Calculated properties

At the SevenNet-0 (machine-learned potential) level, zinc metasilicate (ZnSiO3) (space group Ibam) (initial space group C2/c) shows a bulk modulus of 110 GPa. When ZnSiO3 (ilmenite) is measured, the bulk modulus is 216 GPa (K' assumed 4, static compression XRD).
At the r2SCAN level, HfSiC2 (space group R3m) (remark: doubtful: the cell is unstable against strain in DFT) shows a bulk modulus of 172 GPa.
According to MACE-MPA-0 (machine-learned potential), sodium zinc orthosilicate (Na2ZnSiO4) (space group C2221) has a bulk modulus of 69 GPa.
According to MACE-MPA-0 (machine-learned potential), HfMo2N3 (space group P-6m2) has a bulk modulus of 326 GPa.
At the r2SCAN level, NiPt (space group P4/mmm) (on the lattice of NiFe) (remark: doubtful) shows a bulk modulus of 510 GPa.
According to MACE-MPA-0 (machine-learned potential), SnGeC3 (space group R3m) has a bulk modulus of 159 GPa.
At the PET-OMat-S (machine-learned potential) level, TiVSi2 (space group Pmmm) shows a bulk modulus of 147 GPa.
At the MACE-MPA-0 (machine-learned potential) level, Sc2ZnSiO6 (space group P-6m2) shows a bulk modulus of 109 GPa.
According to EAM (force field), Fe6CoPt (space group P4/mmm) has a bulk modulus of 210 GPa.
According to PBEsol, TiCo (space group Pm-3m) (remark: not the ground state) has a bulk modulus of 177 GPa. Experiment gives it a bulk modulus of 154 GPa.
According to optB88-vdW, zinc-blende CdS (space group F-43m) has a bulk modulus of 58 GPa. Measurements on CdS (P63mc) find a bulk modulus of 61.5 GPa.
At the PBEsol level, Cs2HfCl6 (space group Fm-3m) shows a bulk modulus of 14 GPa.